Simulation summary

Nd4O5Se (P-3m1), gap: G0W0; the Bethe-Salpeter equation (on r2SCAN's bands); binding energy of the lowest singlet exciton by the Bethe-Salpeter equation 0.328 eV; separation of the lowest singlet from the first that isn't dark 0.000 meV; height of the lowest singlet exciton above the lowest triplet 30.1 meV
CH3NH3Na2InSi(BF4)2F6 (R3m), gap: G0W0; the Bethe-Salpeter equation (on r2SCAN's bands); binding energy of the lowest singlet exciton by the Bethe-Salpeter equation 1.997 eV; height of the first bright exciton above the lowest singlet 0.000 meV; separation of the lowest singlet from the first that isn't dark 0.000 meV; total oscillator strength of the first bright exciton 4.24 per nm³; best-polarised oscillator strength of the first bright exciton 6.4 per nm³; height of the lowest singlet exciton above the lowest triplet 2161.8 meV
BaTiWO6 (Pmc21); the Bethe-Salpeter equation (on r2SCAN's bands); binding energy of the lowest singlet exciton by the Bethe-Salpeter equation 0.446 eV; height of the first bright exciton above the lowest singlet 0.000 meV; separation of the lowest singlet from the first that isn't dark 0.000 meV; total oscillator strength of the first bright exciton 1.27 per nm³; best-polarised oscillator strength of the first bright exciton 3.8 per nm³; height of the lowest singlet exciton above the lowest triplet 35.1 meV
tin dioxide (P42/mmc); the Bethe-Salpeter equation (on r2SCAN's bands); binding energy of the lowest singlet exciton by the Bethe-Salpeter equation 0.718 eV; height of the lowest singlet exciton above the lowest triplet 230.5 meV; separation of the lowest singlet from the first that isn't dark 558 meV; height of the first bright exciton above the lowest singlet 558 meV [experimental value: SnO2 (P42/mnm): exciton binding 0.03 eV (from the exciton spectra)]
cadmium cyanamide (P63/mmc); the Bethe-Salpeter equation (on r2SCAN's bands); binding energy of the lowest singlet exciton by the Bethe-Salpeter equation 0.449 eV; separation of the lowest singlet from the first that isn't dark 324 meV; height of the lowest singlet exciton above the lowest triplet 48.8 meV
BPH6 (R3); the Bethe-Salpeter equation (on r2SCAN's bands); binding energy of the lowest singlet exciton by the Bethe-Salpeter equation 1.421 eV; height of the first bright exciton above the lowest singlet 0.000 meV; separation of the lowest singlet from the first that isn't dark 0.000 meV; total oscillator strength of the first bright exciton 1.38 per nm³; best-polarised oscillator strength of the first bright exciton 4.1 per nm³; height of the lowest singlet exciton above the lowest triplet 576.7 meV
Rb2Li2Mg3H5F5 (Immm); the Bethe-Salpeter equation (on r2SCAN's bands); binding energy of the lowest singlet exciton by the Bethe-Salpeter equation 0.963 eV; height of the lowest singlet exciton above the lowest triplet 532.9 meV; best-polarised oscillator strength of the first bright exciton 8.4 per nm³; total oscillator strength of the first bright exciton 2.82 per nm³; separation of the lowest singlet from the first that isn't dark 0.000 meV; height of the first bright exciton above the lowest singlet 0.000 meV
NaPaO3 (R-3c), gap: G0W0; the Bethe-Salpeter equation (on r2SCAN's bands); binding energy of the lowest singlet exciton by the Bethe-Salpeter equation 0.917 eV; height of the first bright exciton above the lowest singlet 683 meV; separation of the lowest singlet from the first that isn't dark 345 meV; height of the lowest singlet exciton above the lowest triplet 234.5 meV
Rb7Th2Se8 (P-1); the Bethe-Salpeter equation (on r2SCAN's bands); binding energy of the lowest singlet exciton by the Bethe-Salpeter equation 1.294 eV; separation of the lowest singlet from the first that isn't dark 763 meV; height of the lowest singlet exciton above the lowest triplet 561.3 meV
LiSbO2 (Pbcn); the Bethe-Salpeter equation (on r2SCAN's bands); binding energy of the lowest singlet exciton by the Bethe-Salpeter equation 0.944 eV; height of the lowest singlet exciton above the lowest triplet 592.0 meV; separation of the lowest singlet from the first that isn't dark 0.000 meV
Rb2BeI4 (P21/m); the Bethe-Salpeter equation (on r2SCAN's bands); binding energy of the lowest singlet exciton by the Bethe-Salpeter equation 0.695 eV; height of the first bright exciton above the lowest singlet 58 meV; separation of the lowest singlet from the first that isn't dark 0.000 meV; total oscillator strength of the first bright exciton 0.57 per nm³; best-polarised oscillator strength of the first bright exciton 1.7 per nm³
GeSe2 (Ibam); the Bethe-Salpeter equation (on r2SCAN's bands); binding energy of the lowest singlet exciton by the Bethe-Salpeter equation 0.225 eV; separation of the lowest singlet from the first that isn't dark 225 meV; height of the lowest singlet exciton above the lowest triplet 61.4 meV